Computed values

Ce2IrRh5B2 (space group I4/mmm, tetragonal) by optPBE-vdW -> magnetic moment per atom 0.0 μ_B/atom
Cs2RbCoO6 (space group Fm-3m, cubic) by HSE06 -> magnetic moment per atom 0.6 μ_B/atom
LaCo2As2 (space group I4/mmm, tetragonal) by HSE03 -> magnetic moment per atom 0.5 μ_B/atom [measured: saturation moment per atom 0.2 μB (single crystal, 2 K, magnetization against field)]
PtNO2F6 (space group Cmmm, orthorhombic), at 6 GPa by r2SCAN+D3(BJ) -> magnetic moment per atom 0.1 μ_B/atom
Ir2Co3PtAl2 (space group Pmmm, orthorhombic), -1% biaxial strain in the (001) plane by PBEsol -> magnetic moment per atom 0.6 μ_B/atom
TaCo6Ti5 (space group Cmmm, orthorhombic), at 10 GPa by PBEsol+SOC (remark: doubtful) -> magnetic moment per atom 0.2 μ_B/atom
ErSb2O4Cl (space group P4/mmm, tetragonal) by r2SCAN -> magnetic moment per atom 0.4 μ_B/atom
Co2PdGeSi2 (space group P4/mmm, tetragonal), at 3 GPa by PBEsol+SOC -> magnetic moment per atom 0.2 μ_B/atom
MnCo2PdNi4 (space group P-4m2, tetragonal) by optPBE-vdW -> magnetic moment per atom 1.1 μ_B/atom
HfFeH (space group Pmma, orthorhombic) by HISS -> magnetic moment per atom 0.3 μ_B/atom
CsKMoBr6 (space group F-43m, cubic), on the lattice of CsKUBr6 by HISS -> magnetic moment per atom 0.2 μ_B/atom
YZr2Co3 (space group P4/mmm, tetragonal) by MS2 (remark: doubtful) -> magnetic moment per atom 0.4 μ_B/atom
MnPdPt2Ni2 (space group P2/m) by TM -> magnetic moment per atom 0.0 μ_B/atom
C10H24Cu2N4O8 (space group P-1, triclinic), at 0.5 GPa by r2SCAN+D3(BJ) (remark: not the ground state) -> magnetic moment per atom 0.0 μ_B/atom
Eu2Zn2GeSn (space group P-6m2) by r2SCAN (remark: doubtful: it relaxed to a cell whose proportions differ from the given one's by over 8%) -> magnetic moment per atom 2.3 μ_B/atom
SrFeAl2 (space group Cmcm, orthorhombic) by SCAN+rVV10 (remark: not the ground state) -> magnetic moment per atom 0.5 μ_B/atom